We ran r2SCAN on tungsten chromium aluminum carbide (WCrAlC) in P6<sub>3</sub>mc and found that its volume is 12.1 Å³ per atom.
When vanadium iodide (VI<sub>2</sub>) in P-3m1 is calculated with PET-OMat-S+D3(BJ) (machine-learned potential), the volume is 30.6 Å³ per atom.
We ran PBE on Mg<sub>3</sub>Ru<sub>2</sub> intermetallic in P4<sub>1</sub>32 ((001)-plane biaxial strain: +1%) and found that its volume is 17.0 Å³ per atom. Experimentally, unstrained Mg3Ru2 (P4132) has a volume of 16.68 Å³/atom (293 K, diffraction).
We ran EAM (force field) on W3Mo2 in Fmmm and found that its volume is 15.8 Å³ per atom.
We ran LDA on BiGeSb<sub>3</sub>Te<sub>7</sub> in P3m1 and found that its volume is 30.7 Å³ per atom.
We ran PBE on rhombohedral Zn6AlBi in R-3m and found that its volume is 18.6 Å³ per atom.
When Pb5STe4 in I4/mmm (+0.75% biaxial strain in the (001) plane) is calculated with PET-OMat-S (machine-learned potential), the volume is 34.3 Å³ per atom.
We ran PBE on ordered AlP<sub>0.75</sub>As<sub>0.25</sub> in Amm2 ((001)-plane biaxial strain: +1%) and found that its volume is 21.7 Å³ per atom.
We ran PBEsol on lanthanum manganese titanium sulfide (La<sub>2</sub>MnTiS<sub>6</sub>) in Fm-3m and found that its volume is 19.4 Å³ per atom.
We ran PET-OMat-S (machine-learned potential) on niobium tungsten oxide (NbWO<sub>5</sub>) in I4mm (8 GPa) and found that its volume is 17.8 Å³ per atom.
When ordered KBeAs<sub>0.5</sub>Sb<sub>0.5</sub> in P-6m2 is calculated with PBEsol, the volume is 24.8 Å³ per atom.
We ran PBEsol on AgMo<sub>3</sub> intermetallic in P4/mmm and found that its volume is 15.7 Å³ per atom.
We ran LDA on ordered Hf<sub>0.4</sub>Zr<sub>0.6</sub>O<sub>2</sub> in R-3m (2 GPa) and found that its volume is 10.5 Å³ per atom.
When h-NSc is calculated with LDA, the volume is 12.8 Å³ per atom. When NSc (Fm-3m) is measured, the volume is 11.46 Å³/atom (diffraction).
We ran PET-OMat-S (machine-learned potential) on hafnium zirconium niobium nitride (Hf<sub>4</sub>ZrNbN<sub>6</sub>) in P3m1 ((0001)-plane biaxial strain: -3%) and found that its volume is 11.3 Å³ per atom.
We ran LDA on ordered Al<sub>0.5</sub>Ga<sub>0.5</sub>Sb in P3m1 and found that its volume is 28.5 Å³ per atom.